DFT results

rhombohedral GdNa₃Br₃Cl₃ [R3] was studied in r2SCAN+rVV10, where its volume per atom equals 27.8 Å³/atom. As measured, CuP2 (P21/c) has a volume of 16.14 Å³/atom (diffraction). Within DFT-r2SCAN, monoclinic CuP₂ [C2/c] is found to have a volume per atom of 15.9 Å³/atom. tetragonal Sn₄CuRh [I4₁/amd] was studied in DFT-r2SCAN, where its volume per atom equals 21.5 Å³/atom. cubic AlRhVTi [F-43m] was studied in DFT-r2SCAN, where its volume per atom equals 14.5 Å³/atom. Within r2SCAN+rVV10, triclinic C₁₅H₁₀F₆S₂ [P-1] is found to have a volume per atom of 10.8 Å³/atom. Within r2SCAN+rVV10, monoclinic NpAg₃I₂Br₆ [C2/m] is found to have a volume per atom of 30.5 Å³/atom. In the lab, ZnDyCsTe3 (Cmcm) shows a volume of 35.46 Å³/atom (153 K, diffraction). orthorhombic ZnDyCsTe₃ [Cmcm] was studied in r2SCAN+rVV10, where its volume per atom equals 35.4 Å³/atom. SrMgIn2 [P4/mmm] was studied in DFT-r2SCAN, where its volume per atom equals 27.4 Å³/atom.